Calculated properties

compound; symmetry; case; functional; remark; result; experiment
CaB2F8; P-3m1; +1.6% biaxial strain in the (0001) plane; rev-vdW-DF2; doubtful; "cell length c 4.824 angstrom; strain component in the direction normal to (0001) -2.614 %"; -
intermetallic CuNiAl12; R-3; -1.5% uniaxial deformation along [11-20]; r²SCAN; -; "cell length c 13.62 angstrom; crystal density 3.559 g/cm³; nearest-neighbor distance averaged over all atoms 2.694 angstrom; shortest center-to-vertex distance in the Cu coordination polyhedron 2.712 angstrom; longest center-to-vertex distance in the Cu coordination polyhedron 2.790 angstrom"; -
intermetallic Ti4MoCu3; P4/mmm; -2.4% uniaxial deformation along [100]; r²SCAN; -; "cell length c 12.18 angstrom; crystal density 6.735 g/cm³; nearest-neighbor distance averaged over all atoms 2.669 angstrom; shortest center-to-vertex distance in the Cu coordination polyhedron 2.660 angstrom; longest center-to-vertex distance in the Cu coordination polyhedron 3.164 angstrom; mean strain normal to the load axis 0.943 %"; -
NaInHfF6; P312; -; PBEsol; doubtful; cell length c 5.499 angstrom; -
rhombohedral Bi; R-3m; +2% biaxial strain in the (10-10) plane; r²SCAN; -; "cell length c 12.61 angstrom; crystal density 9.234 g/cm³; nearest-neighbor distance averaged over all atoms 3.061 angstrom; shortest center-to-vertex distance in the Bi coordination polyhedron 3.061 angstrom; longest center-to-vertex distance in the Bi coordination polyhedron 3.696 angstrom; strain component in the direction normal to (10-10) -1.538 %"; unstrained Bi (R-3m): a = 4.55, c = 11.85 Å, density 9.78 g/cm³
Ca2HfBiO6; R3; +3% uniaxial strain along [1-100]; r²SCAN; -; "cell length c 14.54 angstrom; crystal density 6.630 g/cm³; nearest-neighbor distance averaged over all atoms 2.145 angstrom; shortest center-to-vertex distance in the Ca coordination polyhedron 2.321 angstrom; longest center-to-vertex distance in the Ca coordination polyhedron 2.503 angstrom; mean strain normal to the load axis -1.022 %"; -
Sc6WO12 (scandium tungsten oxide); R-3; -2% uniaxial deformation along [1-100]; HSE06; -; "cell length c 8.775 angstrom; crystal density 4.995 g/cm³; nearest-neighbor distance averaged over all atoms 1.988 angstrom; shortest center-to-vertex distance in the O coordination polyhedron 1.902 angstrom; longest center-to-vertex distance in the O coordination polyhedron 2.224 angstrom; mean strain normal to the load axis 0.669 %"; unstrained Sc6WO12 (R-3): a = 9.326, c = 8.826 Å (diffraction)
BaPbAl4S8 (barium lead aluminum sulfide); P422; +1.5% equibiaxial strain in (100); HSE06; -; "cell length c 5.997 angstrom; crystal density 3.373 g/cm³; nearest-neighbor distance averaged over all atoms 2.394 angstrom; shortest center-to-vertex distance in the Al coordination polyhedron 2.254 angstrom; longest center-to-vertex distance in the Al coordination polyhedron 2.280 angstrom; strain component in the direction normal to (100) -0.997 %"; -
selenium(IV) oxide; Pmc2_1; +1% equibiaxial strain in (010); HSE06+D3; doubtful: two programs disagree under rev-vdW-DF2; cell length c 7.881 angstrom; -
C24H18N6; P-1; 1 GPa; r²SCAN+D3(BJ); doubtful: two programs disagree under rVV10; "cell length c 9.312 angstrom; ΔV/V0 -6.827 %"; C24H18N6 (P-1): a = 6.899, b = 8.655, c = 9.67 Å (single crystal, 298 K, single-crystal X-ray diffraction, on the paper's own axes)
Ti5Te4 (titanium telluride); I4/m; -0.8% equibiaxial strain in (100); r²SCAN; -; "cell length c 3.727 angstrom; crystal density 6.417 g/cm³; nearest-neighbor distance averaged over all atoms 2.792 angstrom; shortest center-to-vertex distance in the Ti coordination polyhedron 2.774 angstrom; longest center-to-vertex distance in the Ti coordination polyhedron 2.964 angstrom; strain component in the direction normal to (100) 0.933 %"; unstrained Ti5Te4 (Ti5Te4 type, I4/m): a = 10.16, c = 3.77 Å
SnSe2; R-3m; +1% uniaxial strain along [11-20]; HSE06+D3; -; "cell length c 19.38 angstrom; crystal density 5.607 g/cm³; nearest-neighbor distance averaged over all atoms 2.691 angstrom; shortest center-to-vertex distance in the Se coordination polyhedron 2.691 angstrom; longest center-to-vertex distance in the Se coordination polyhedron 2.707 angstrom; mean strain normal to the load axis -0.281 %"; unstrained SnSe2 (trigonal, P-3m1): density 6.01 g/cm³
CaSb (calcium antimonide); P6_3/mmc; +3% equibiaxial strain in (0001); r²SCAN; doubtful: the k-mesh, or the interpolation on it, may be too coarse; "cell length c 6.424 angstrom; crystal density 3.967 g/cm³; nearest-neighbor distance averaged over all atoms 3.241 angstrom; shortest center-to-vertex distance in the Ca coordination polyhedron 3.271 angstrom; longest center-to-vertex distance in the Ca coordination polyhedron 3.271 angstrom; strain component in the direction normal to (0001) -2.144 %"; -
Ga3B3As4Sb2; P3m1; -; r²SCAN; doubtful: two programs disagree under PBEsol; cell length c 18.97 angstrom; -
Ni2AuSn4; R-3m; +3.6% biaxial strain in the (11-20) plane; r²SCAN; -; "cell length c 27.57 angstrom; crystal density 9.140 g/cm³; nearest-neighbor distance averaged over all atoms 2.660 angstrom; shortest center-to-vertex distance in the Au coordination polyhedron 2.743 angstrom; longest center-to-vertex distance in the Au coordination polyhedron 2.918 angstrom; strain component in the direction normal to (11-20) -3.306 %"; -
tetragonal CHN; -; -; HSE06+D3; -; "cell length c 4.251 angstrom; crystal density 1.078 g/cm³; nearest-neighbor distance averaged over all atoms 1.105 angstrom; shortest center-to-vertex distance in the H coordination polyhedron 1.083 angstrom; longest center-to-vertex distance in the H coordination polyhedron 1.083 angstrom"; c = 4.34 Å (tetragonal, 193 K)
MgPb4S5 (magnesium lead sulfide); R-3m; -0.5% uniaxial deformation along [11-20]; HSE06; -; "cell length c 50.99 angstrom; crystal density 6.838 g/cm³; nearest-neighbor distance averaged over all atoms 2.881 angstrom; shortest center-to-vertex distance in the Mg coordination polyhedron 2.716 angstrom; longest center-to-vertex distance in the Mg coordination polyhedron 2.737 angstrom; mean strain normal to the load axis 0.162 %"; -
CaWMnP2; I-4m2; -1% uniaxial strain along [100]; PBEsol; -; "cell length c 10.57 angstrom; crystal density 7.015 g/cm³; nearest-neighbor distance averaged over all atoms 2.502 angstrom; shortest center-to-vertex distance in the W coordination polyhedron 2.366 angstrom; longest center-to-vertex distance in the W coordination polyhedron 2.371 angstrom; mean strain normal to the load axis 0.494 %"; -
Ba2IrCuO6 (barium iridium copper oxide); I4/m; +1% equibiaxial strain in (100); PBEsol; -; "cell length c 8.767 angstrom; crystal density 7.829 g/cm³; nearest-neighbor distance averaged over all atoms 2.111 angstrom; shortest center-to-vertex distance in the Ba coordination polyhedron 2.744 angstrom; longest center-to-vertex distance in the Ba coordination polyhedron 3.125 angstrom; strain component in the direction normal to (100) -0.461 %"; -
Li3AuS2 (lithium gold sulfide); R32; -; PBEsol; doubtful; "cell length c 9.181 angstrom; average Li-site bond length (2 nearest neighbors) 2.324 angstrom"; -
COTe; R3m; +1% uniaxial deformation along [11-20]; HSE06+D3; -; "cell length c 6.307 angstrom; crystal density 2.833 g/cm³; nearest-neighbor distance averaged over all atoms 1.413 angstrom; shortest center-to-vertex distance in the C coordination polyhedron 1.156 angstrom; longest center-to-vertex distance in the C coordination polyhedron 1.156 angstrom; mean strain normal to the load axis -0.178 %"; -
ordered Ba2Ir2GaSi0.5Ge0.5; I4mm; -; r²SCAN; doubtful; cell length c 17.52 angstrom; -
CO2; P42/mnm; at 0.5 GPa; HSE06+D3; -; "cell length c 4.744 angstrom; crystal density 1.703 g/cm³; nearest-neighbor distance averaged over all atoms 1.162 angstrom; shortest center-to-vertex distance in the O coordination polyhedron 1.162 angstrom; longest center-to-vertex distance in the O coordination polyhedron 1.162 angstrom; ΔV/V0 -5.664 %"; CO2 (solid, Pa-3) at ambient pressure: density 1.56 g/cm³ (solid)
NaHCl2; Pnnm; -; HSE06; doubtful: two programs disagree under PBEsol; cell length c 4.207 angstrom; -